First-principles data

| formula | space group | case | theory | remark | computed band gap [eV] | observed |
|---|---|---|---|---|---|---|
| NbSi2C3 | Imm2, no. 44 | - | rSCAN | - | 0.0 | - |
| Pb3S2Se | P2/m | - | HSE06 | - | 0.7 | - |
| Na4AgCl5 | Immm, no. 71 | biaxially strained by -4.5% in the (001) plane | revTPSS | - | 2.8 | - |
| GeSi2O6 | C222 | - | GW (G0W0 from PBE) | - | 7.9 | - |
| defect chalcopyrite cadmium indium selenide | - | - | HSE06@PBE | - | 1.7 | band gap = 1.3 eV (β, indirect, absorption edge) |
| yttrium oxyiodide | P4/nmm, no. 129 | lattice parameters set to LaOI values | PBE+D3(BJ) | - | 3.3 | - |
| VBiPb2O6 | P4/mmm, no. 123 | - | revTPSS | not the ground state | 0.0 | - |
| HfSi7C8 | P3m1 | - | AM05 | - | 0.8 | - |
| Sr6Li2SbAsO12 | R-3, no. 148 | - | PW91 | - | 3.1 | - |
| HfZr3O8 | Pmmm | at 9 GPa | GW (G0W0 from PBE) | - | 4.9 | - |
| CaFBr | P4/nmm, no. 129 | lattice parameters set to CaFCl values | HSE06 | - | 6.0 | - |
| KBiS2 | R-3m | - | HSEsol | - | 2.0 | optical gap = 1.55 eV (at room temperature, by diffuse reflectance, on a powder) |
| columbite titania | - | under uniaxial strain of -1% in the [010] direction | vdW-DF-cx | - | 2.6 | TiO2 (Pbcn): optical gap = 3.18 eV (nanostructure, roughly, taken as an indirect gap, at an unstated temperature, by EELS and diffuse reflectance, on a nanocrystalline powder) |
| PbSi7C8 | P3m1, no. 156 | - | HSE06@PBE | - | 0.9 | - |
| Sn2Mg2GeO8 | C2/m, no. 12 | - | PBE0@PBE | - | 4.3 | - |
| NaAgClBr | R3m | - | HSE06@PBE | - | 3.5 | - |
| 2H-CuGaO2 | P63/mmc, no. 194 | pressure: 3 GPa | revPBE | - | 0.9 | CuGaO2 (phase not stated) at ambient pressure: optical gap = 3.6 eV (direct absorption edge, at F and L points) |
| Fe3AlH | Pm-3m | no spin | SCAN | - | 0.0 | - |
| Ga6Se7 | P21/m, no. 11 | - | PBE | - | 0.6 | - |
| α-yttrium | - | pressure: 2 GPa | WC | - | 0.0 | Y (α, P63/mmc) at ambient pressure: band gap = 0 eV (a metal, no gap) |
| VZrSi2 | Immm, no. 71 | - | r²SCAN | - | 0.0 | - |
| AlGaN2 | P3m1, no. 156 | - | HSE06@PBE | - | 4.2 | - |
| MoNb2Hf2C5 | R-3m, no. 166 | - | AM05 | - | 0.0 | - |
| Zn3CdMg2O6 | Cm, no. 8 | -2.25% strain along [001], no Poisson relaxation | PBEsol | - | 1.1 | - |
| marcasite-type ruthenium diphosphide | - | under uniaxial strain of +3% in the [100] direction | PBEsol | - | 0.3 | unstrained RuP2 (Pnnm): optical gap = 1.0 eV (298 K, approximate, sintered sample, diffuse reflectance) |
| Bi3Te2Se | P3m1, no. 156 | - | PBE0@PBE | doubtful: the step to a band edge, which was taken from another method's bands, may not hold here | 0.8 | - |
| AlIn2ScO6 | R3, no. 146 | biaxially strained by -2.4% in the (0001) plane | PBEsol | - | 3.0 | - |
| Ga6N5P | P3m1, no. 156 | - | SCAN | - | 0.0 | - |
| scandium niobate | P-4m2, no. 115 | - | GW (G0W0 from PBE) | - | 3.0 | ScNbO4 (monoclinic wolframite-type, P2/c): band gap = 4.8 eV (powder, UV-vis diffuse reflectance) |
| BaTiO3 | Amm2 | -4.5% biaxial strain in the (010) plane, other dimensions held | HSEsol | - | 3.5 | unstrained BaTiO3 (perovskite): band gap = 3.4 eV (thermal gap (electron-hole ionisation enthalpy), extrapolated to 0 K) |
| Sn2K2AsSb | P3m1, no. 156 | under uniaxial strain of -2% in the [1-100] direction | LDA | - | 0.2 | - |
| ScInN2 | P3m1 | - | HSE06 | - | 2.3 | - |